SbSiV [P4/nmm, no. 129], substitutional molybdenum on the vanadium site (Mo_V), 1 in every 8 substituted / PBEsol / density of electronic states g(E) within roughly 0.4 eV on either side of the Fermi level 0.309 states/eV per atom
BaGa2Pt2Sr [P-3m1, no. 164], substitutional rubidium on the barium site (Rb_Ba), 1 in every 4 substituted / PBEsol / density of electronic states g(E) within roughly 0.4 eV on either side of the Fermi level 0.601 states/eV per atom
Ta2Ge [I4/mcm], neutral N interstitial, 24-atom cell / PBEsol / density of electronic states g(E) within roughly 0.4 eV on either side of the Fermi level 0.565 states/eV per atom
AuI4NaO12 [P1, no. 1], substitutional molybdenum on the iodine site (Mo_I) (site 2 of 4), 1 in every 8 substituted / r2SCAN (remark: doubtful) / calculated largest gap near E_F 1.600 eV; vs experimental value: undoped AuI4NaO12 (P1): band gap 2.6 eV
Al2CrMn2Mo2W [P-4m2, no. 115] / r2SCAN (remark: doubtful) / mean atomic volume 14.7 Å3/atom
CaN2SrZn [I4mm, no. 107] / AM05 / mean atomic volume 17.4 Å3/atom
CaIn7Pd2 [I4/mmm, no. 139] / MS-B86bl / density of electronic states g(E) within roughly 0.4 eV on either side of the Fermi level 0.359 states/eV per atom
S3Te5Zn8 [Pm, no. 6], neutral zinc vacancy (V_Zn) (site 1 of 8), 32-site supercell / r2SCAN / average displacement of first-nearest-neighbor atoms away from the defect site 0.033 angstrom / max. displacement of host atoms 0.251 angstrom
AsYZr [I4/mmm, no. 139] / PET-OMAD-S (machine-learned potential) / Hill shear modulus 50.01 GPa / VRH Young's modulus 126.5 GPa / single-crystal elastic constant C11 133.6 GPa / single-crystal elastic constant C12 87.41 GPa / single-crystal elastic constant C13 49.48 GPa / single-crystal elastic constant C33 168.6 GPa
HfPt4S2Se8 [P-3m1, no. 164], neutral selenium vacancy (V_Se) (site 4 of 4), 45-site supercell / HSE06+D3(BJ) / calculated largest gap near E_F 0.205 eV / calculated HOMO-LUMO energy gap ΔE_HL 0.205 eV
HfS2Se2Zr [P2/m, no. 10], substitutional bismuth on the selenium site (Bi_Se) (next to 3 Zr), 1 in every 8 substituted / r2SCAN+D3(BJ) (remark: doubtful) / net spin magnetic moment per cell 0.111 Bohr magnetons / largest atomic spin magnetic moment 0.043 Bohr magnetons
AuBaO2 [R-3m, no. 166] / PBEsol / lowest zone-center optical phonon frequency (negative if imaginary) 88.90 cm^-1
Ca6Ag16N [Im-3m], neutral Ag interstitial, 46-atom cell / MGGAC / density of electronic states g(E) within roughly 0.4 eV on either side of the Fermi level 0.356 states/eV per atom
SbSe8V4 (001) [F-43m, no. 216], 5.1 Å thick layer / PBEsol+DMFT / largest lasting magnetic moment of any d shell in the paramagnetic regime 1.950 Bohr magnetons / maximum instantaneous local moment of a d shell 2.439 Bohr magnetons
HfSn2Ta2Zr [Fmm2, no. 42] / PBEsol / mean atomic volume 20.5 Å3/atom
SnTeS4 [Pmn21], sheet, 3 layers / HISS / calculated E_g (direct) 1.735 eV / hole effective mass (harmonic mean over directions) 0.514 m₀
Zr3PtN [Cmcm], neutral Zr vacancy (15-fold site), 30-atom cell, from the pure elements / r2SCAN+SOC (remark: doubtful: it includes the strain energy of another functional's geometry) / E_f 3.83 eV
PdNi4 [I4/m] / r2SCAN / density of electronic states g(E) within roughly 0.2 eV on either side of the Fermi level 1.259 states/eV per atom / spin polarization P close to the Fermi level -76.26 % / largest atomic spin magnetic moment 0.838 Bohr magnetons
Sc2InAl3N6 [Pmm2], Hg substituting for Al (site 3 of 3), 1 in 12 / HSE12s / calculated largest gap near E_F 1.066 eV / calculated HOMO-LUMO energy gap ΔE_HL 1.066 eV / net spin magnetic moment per cell 1 Bohr magnetons / largest atomic spin magnetic moment 0.191 Bohr magnetons
Co2HfNb2Si4Ti [Cm, no. 8] / r2SCAN / volumetric mass density 7.468 g cm⁻³ / mean nearest-neighbour distance 2.383 angstrom / cell parameter a 9.579 angstrom / b-axis lattice constant 3.763 angstrom / unit-cell parameter c 9.057 angstrom / lattice angle β of the conventional cell 118.9 °
Ge2HfO8Sn [C2/m, no. 12], neutral oxygen vacancy (V_O) (next to 2 Ge and 1 Sn), 36-atom supercell, referenced to the pure elements / PBEsol / E_f 3.78 eV
Au4Ga3InSr2 [P-4m2, no. 115], neutral gallium vacancy (V_Ga) (4-fold site), 30-site supercell / PBEsol / density of electronic states g(E) within roughly 0.4 eV on either side of the Fermi level 0.462 states/eV per atom
strontium fluorotitanate [Fm-3m, no. 225] / EV93 / calculated largest gap near E_F 4.981 eV / calculated HOMO-LUMO energy gap ΔE_HL 4.981 eV
CHfNZr [P3m1, no. 156] / PET-OMat-S (machine-learned potential) / bulk modulus K 233 GPa
C5Mo2Si3 (010) [Imm2, no. 44], 22.9 Å thick layer / MS1 / workfunction 5.00 eV
Cu2F2H3KO8P2 [C2/m, no. 12], neutral oxygen vacancy (V_O) (site 1 of 3), 36-site supercell / r2SCAN (remark: doubtful: the run may have ended in a false, metastable or unconverged electronic or spin state) / calculated largest gap near E_F 3.039 eV / calculated HOMO-LUMO energy gap ΔE_HL 0.780 eV
Li2MgSe4Si [I-42m, no. 121] / optB88-vdW / mean atomic volume 23.9 Å3/atom
potassium metaniobate [Amm2, no. 38], substitutional carbon on the oxygen site (C_O) (6-fold site), 1 in every 18 substituted / PBEsol (remark: doubtful: differences from other cells or methods may come from unequal k-meshes, smearings or other settings) / largest atomic spin magnetic moment 1.015 Bohr magnetons
FS2SnSr [P4/nmm, no. 129], neutral tin vacancy (V_Sn), 40-atom supercell, referenced to the pure elements / HSE06 (remark: doubtful: it includes the strain energy of another functional's geometry) / E_f 2.60 eV
MgGeP2 [I-42d], Cl substituting for P, 1 in 16 / rev-vdW-DF2 / calculated largest gap near E_F 0.549 eV / calculated HOMO-LUMO energy gap ΔE_HL 0.549 eV; vs experimental value: undoped MgGeP2 (sphalerite, F-43m): band gap 2.0 eV
CuSTl [P4/nmm, no. 129], nanosheet, 1 layer thick / HSEsol / calculated band gap E_g 1.42 eV
B2Ir3Lu [P6/mmm, no. 191] / vdW-DF / density of electronic states g(E) within roughly 0.4 eV on either side of the Fermi level 0.332 states/eV per atom